First-principles data

Crystal  Space group  Case  Theory  Remark  Result  expt.
LiNbO3-type ZnTiO3  R3c, #161  -  r2SCAN meta-GGA  -  mass density 5.22 g/cm³; E_hull (compound itself excluded from the hull) 35 meV/atom; cohesive energy of the solid 5.56 eV per atom  ZnTiO3 (R-3): density 5.16 g/cm³
AgInTeSe  I212121, #24  (011) surface  r2SCAN meta-GGA  -  surface energy 0.32 J/m^2  -
WSe2  P-6m2, #187  (10-14) surface  r²SCAN+rVV10  may be polar  surface energy 1.22 J/m^2  -
Cs6Lu8O12(O2)3  P-1  -  r²SCAN0  -  average volume per atom 18.1 Å³/atom  -
AgCoPtO4  Imma  -  r2SCAN meta-GGA  -  formation enthalpy -0.78 eV per atom  -
InAl4N5  Cmc21, #36  -  HSE06 hybrid DFT  -  formation enthalpy -1.17 eV per atom  -
CoMoTe4  P63/mmc  -  r²SCAN+rVV10  -  average volume per atom 24.4 Å³/atom  -
CuScSe2  P3m1, #156  -  HSE06 hybrid DFT  -  calculated electronic band gap 1.64 eV  -
TiTaIrPtGe2  Pmc21, #26  -  HSE06 hybrid DFT  -  average volume per atom 15.4 Å³/atom  -
ZnWO4  P2/c, #13  (010) surface  r2SCAN meta-GGA  -  surface energy 0.47 J/m^2  -
Y5Sb4Se  I4/m, #87  spin-orbit: if heavy  the Boltzmann equation for a metal (on r²SCAN's electron-phonon coupling, with PBEsol's spin-orbit correction)  -  phonon contribution to the electrical resistivity at room temperature 22.15 uOhm cm; phonon-limited resistivity at room temperature along the most conductive direction (r2SCAN, with any spin-orbit correction) 22.10 uOhm cm; r2SCAN electrical resistivity anisotropy ratio (max/min, including any SOC correction) 1.00; electron MFP at room temperature (r²SCAN, incl. SOC correction if any) 15.7 nm; r2SCAN Drude scattering time τ of electrons at room temperature, including any SOC correction 21.2 fs; r2SCAN square-wire resistivity ρ (w = 8 nm, T = 300 K, any SOC correction included) 46.2 uOhm cm  -
Cd4BeTe5  I-4m2, #119  -  r²SCAN+rVV10  -  mass density 5.69 g/cm³; E_hull (compound itself excluded from the hull) 40 meV/atom; cohesive energy of the solid 2.64 eV per atom  -
Li16Cu5Ge5Te3  R3m, #160  wavelength: 633, thickness: 10  r2SCAN meta-GGA  -  redness (a*) 29; CIELAB yellow-blue coordinate b* -20; C* value in CIELAB colour space 36; solar absorptance of a flat surface 47 %; visible light transmittance of a film 10 nm thick 85 %; bandwidth of hyperbolic dispersion 0.16 eV  -
Fe3As  Cmcm  -  r2SCAN meta-GGA  -  bulk elastic modulus 125 GPa  -
HfGeBr6  R3, #146  (2-1-19) surface  r2SCAN meta-GGA  -  surface energy 0.07 J/m^2  -
As2O5  P21/c, #14  -  AMSET (on r²SCAN's bands)  -  μ_e in the photodiode 121.1 cm²/Vs; photodiode hole mobility μ_h 2.3 cm²/Vs  -
IrP2  Pbca, #61  -  r2SCAN meta-GGA  -  average volume per atom 15.1 Å³/atom  -
PdSeS  P212121  -  r²SCAN+rVV10  -  bulk elastic modulus 49 GPa  -
La4RhH12  Im-3m  -  r2SCAN meta-GGA  -  mass density 5.57 g/cm³; cohesive energy of the solid 3.41 eV per atom; total DOS at the Fermi energy 0.205 per eV per atom  -
WN2  P-6m2, #187  -  G0W0 with spin-orbit coupling  -  calculated electronic band gap 1.32 eV  -
CdMn3SeS3  P3m1  -  HSE06 hybrid DFT  -  calculated electronic band gap 2.11 eV  -
ZrPd2Pt  Cmcm, #63  spin-orbit: if heavy  Ziman's formula (on r²SCAN's electron-phonon coupling, with PBEsol's spin-orbit correction)  -  d ln ρ_e-ph/dT at room temperature (r2SCAN, SOC-corrected where applicable) 0.358 % per K  -
AgInAl4Te8  C2, #5  -  perturbation theory (r²SCAN)  -  high-frequency dielectric constant ε_∞ used in the AMSET calculation 7.8  -
VO  Cmcm, #63  -  r²SCAN+U  -  maximum magnetic moment on an individual atom 2.15 Bohr magnetons; μ_0M_s 0.00 T; energy change from FM to the most stable non-FM ordering -423 meV per magnetic atom  -
Lu2Ge2O7  C2/m  -  r2SCAN meta-GGA  -  average volume per atom 13.6 Å³/atom  Lu2Ge2O7 (P41212): volume 12.57 Å³/atom (diffraction)
TiMo2ZnC2  P63/mmc, #194  (10-10) surface  r2SCAN meta-GGA  -  work function Φ 4.19 eV  -
CoNiB  Fmmm  (131) surface  r2SCAN meta-GGA  -  surface energy 2.48 J/m^2  -
Co3Ga3O8  P4332, #212  -  HSE06 hybrid DFT  -  calculated minimum direct band gap 3.96 eV; calculated E_gap with SO coupling 3.96 eV  -
Se5S  C2, #5  -  HSE06 hybrid DFT  -  calculated electronic band gap 2.09 eV  -
Si15As11  P2/m, #10  (100) surface  r2SCAN meta-GGA  -  surface energy 0.23 J/m^2  -
Nb3TeBr3Cl4  P3m1, #156  -  r²SCAN+D4  -  bulk elastic modulus 23 GPa  -
CrB4O6N  F-43m  -  Slack's formula on r²SCAN+U's elastic constants  -  lattice thermal conductivity at room temperature from the Slack model 61.1 W m-1 K-1  -